Simulation summary

According to DFT-PBEsol, GdCoGe3 [Pmn21] has a volume of 17.7 Å³ per atom.
At the DFT (r2SCAN) level, BaSnO3 [No. 221] (pressure: 12 GPa) shows a volume of 13.3 Å³ per atom. Experimentally, BaSnO3 (Pm-3m) at ambient pressure has a volume of 13.87 Å³/atom (diffraction).
At the DFT-PBEsol level, Hf2Ge [I4/mcm] (-1.6% biaxial strain in the (110) plane) shows a volume of 18.4 Å³ per atom.
At the DFT-PBEsol level, Fe3CoPt2 [No. 10] (biaxially strained by -1.2% in the (010) plane) shows a volume of 12.4 Å³ per atom.
According to DFT (LDA), hexagonal BaTiSe3 (uniaxial strain ∥ [0001]: +2%) has a volume of 24.2 Å³ per atom.
At the MACE-MPA-0 (machine-learned potential) level, BaZrPd2Sb2 [No. 164] shows a volume of 25.2 Å³ per atom.
At the r²SCAN+D4 level, C10H24Cu2N4O8 [No. 2] (remark: not the ground state) shows a volume of 8.4 Å³ per atom. Experimentally, C10H24Cu2N4O8 (P-1) has a volume of 8.57 Å³/atom (123 K, diffraction).
At the DFT-PBEsol level, Li3MgPt4Zn4 [No. 8] shows a volume of 13.7 Å³ per atom.
According to DFT-PBEsol, HfNb5WN7 [No. 107] has a volume of 10.6 Å³ per atom.
According to MACE-MPA-0 (machine-learned potential), Ta4Pt3 [P6/mmm] has a volume of 16.8 Å³ per atom.
At the MACE-MPA-0 (machine-learned potential) level, Ni2Mo2Si3Ge [No. 99] shows a volume of 13.1 Å³ per atom.
At the EAM (force field) level, Co3PtNi2 [No. 141] (biaxially strained by -1.2% in the (001) plane) shows a volume of 11.3 Å³ per atom.
At the DFT-PBEsol level, Ca2Ag2ZnNi7 [No. 6] shows a volume of 13.8 Å³ per atom.
At the DFT (r2SCAN) level, MgLaNi2Ga2 [No. 164] (biaxially strained by +0.8% in the (0001) plane) shows a volume of 18.2 Å³ per atom.
According to hybrid DFT (HSE06), Na3NbSe2Te2 [No. 42] has a volume of 29.6 Å³ per atom.
According to DFT (r2SCAN), NaCuSe [No. 194] has a volume of 20.0 Å³ per atom. When NaCuSe (P4/nmm) is measured, the volume is 19.11 Å³/atom (diffraction).
According to DFT-PBEsol, TiWNbC3 [No. 156] has a volume of 10.4 Å³ per atom.
At the DFT-PBEsol level, SrY2S3 [P-3m1] (P-3m1 order with 33% unlike pairs) shows a volume of 22.0 Å³ per atom.
According to DFT-PBEsol, EuAg2GeSi [No. 107] has a volume of 19.2 Å³ per atom.
According to HSE12s, MgScS2 [No. 166] has a volume of 17.4 Å³ per atom.
At the PET-MAD-S 1.6 (machine-learned potential) level, Mg2Cd5Te7 [R3m] shows a volume of 34.7 Å³ per atom.
At the hybrid DFT (HSE06) level, V5Se4 [No. 87] shows a volume of 15.4 Å³ per atom.
According to MACE-MPA-0 (machine-learned potential), Zr6IrCo [No. 139] has a volume of 20.1 Å³ per atom.
At the DFT-PBEsol level, CoAl8 [No. 139] shows a volume of 14.9 Å³ per atom.
At the rigid-ion Morse (force field) level, Ba3NiO4 [No. 167] (uniaxial strain ∥ [0001]: +1%) shows a volume of 19.1 Å³ per atom.
According to PET-OMat-S (machine-learned potential), L12 CoNi3 has a volume of 10.8 Å³ per atom.
According to PET-MAD-S 1.6 (machine-learned potential), TiSiC2 [P-4m2] has a volume of 11.7 Å³ per atom.
According to DFT (r2SCAN), MgPd3 [Pmmn] (at 12 GPa) has a volume of 14.3 Å³ per atom.
At the TM level, Al2Ti2O7 [C2/c] (at 12 GPa) shows a volume of 10.2 Å³ per atom.
According to r²SCAN+D3(BJ), sudovikovite (PtSe2) (uniaxial strain ∥ [11-20]: +0.5%) has a volume of 20.9 Å³ per atom. Measurements on unstrained PtSe2 (P-3m1) find a volume of 20.18 Å³/atom (diffraction).
According to DFT (r2SCAN), Ca3WO6 [No. 14] (biaxially strained by +0.5% in the (100) plane) has a volume of 13.0 Å³ per atom. Measurements on unstrained Ca3WO6 (P21/c) find a volume of 12.91 Å³/atom (diffraction).
At the DFT-PBEsol level, Mo2Si [No. 162] (biaxially strained by +0.75% in the (0001) plane) shows a volume of 17.4 Å³ per atom.